According to DFT (PBEsol), CoAgRb₂Cl₆ (#164) (remark: doubtful) has an average high-frequency dielectric constant of 3.489 and a zero-frequency electronic refractive index (directional average) of 1.868.
According to r2SCAN meta-GGA, ZrTa3C2 (C2/m) (on the lattice of TiTa3C2) has an avg. NN distance rNN of 2.175 Å and a Zr-site bond length averaged over the 3 nearest neighbours of 2.228 Å.
At the DD-RSH-CAM level, CS2 (P42/mnm) (+2.25% biaxial strain in the (001) plane) shows a calculated bandgap of 6.05 eV.
At the TPSS level, RhCaAs (#131) shows a 193 nm extinction coefficient of 1.512.
At the DFT (PBEsol) level, Al₆PdCa (#123) shows an electronic density of states near the Fermi level (within about 0.2 eV) of 0.295 states/eV per atom.
In experiments on GaAgO2 (β, cristobalite type), the band gap is 2.18 eV. At the HSE06 hybrid DFT level, GaAgO₂ (#156) shows a calculated bandgap of 1.96 eV.
According to DFT-LDA, ordered SiS₁.₅Se₀.₅ (#2) (P1̄ atomic arrangement with 50% mixed pairs) (remark: doubtful: it includes the strain energy of another functional's geometry) has a total-energy difference E − E(ordered Cm) of -0.418 meV per atom.
At the r2SCAN meta-GGA level, Co₂N (#60) shows a Debye characteristic temperature from elastic data of 530.0 K.
According to PET-OMAD-S (machine-learned potential), Nb3Ru (Pm-3n) (-1% uniaxial strain along [111]) has a strain energy of 0.806 meV per atom and a stress along the uniaxial loading direction (positive for tension) of -1.568 GPa.
At the r2SCAN meta-GGA level, Pd₇Ta (#139) ((110) biaxial strain, ε∥ = +3%, ε⊥ = 0) shows an electronic density of states near the Fermi level (within about 0.2 eV) of 0.427 states/eV per atom and an average in-plane normal stress (+ tensile, − compressive) of 11.25 GPa.
According to MACE-MPA-0 (machine-learned potential), CdZnSi₂As₄ (#82) (remark: without LO-TO splitting) has a highest-frequency Γ mode without LO–TO splitting of 353 1/cm.
According to DFT-LDA, GaAuCu₂Se₄ (#121) ((100) biaxial strain, ε = +2%) has a calculated bandgap of 0.00 eV.
In experiments on TiLaO3 (phase not stated) at ambient pressure, the band gap is 0.2 eV (Mott insulating phase, approximate). According to SCAN, cubic perovskite TiLaO₃ (at a pressure of 4 GPa) has a calculated bandgap of 0.00 eV.
According to PET-MAD-S 1.6 (machine-learned potential), Ge₂SnS₃ (#164) has a c44 of 52.23 GPa, a Poisson's ratio (Hill) of 0.250, a longitudinal sound speed in the polycrystalline material of 4.699 km/s, a S-wave velocity of the polycrystalline material of 2.714 km/s and a Debye characteristic temperature from elastic data of 322.6 K.
Experiment gives unstrained MoO3 (orthorhombic alpha-MoO3, Pnma) a band gap of 3.2 eV. At the HSE06 hybrid DFT level, MoO₃-II (#11) (+3% [100] uniaxial strain, lateral dimensions fixed) shows a calculated bandgap of 3.76 eV.
According to DFT (PBEsol), NaAg2GeSi (I4mm) has an electronic density of states near the Fermi level (within about 0.2 eV) of 0.415 states/eV per atom.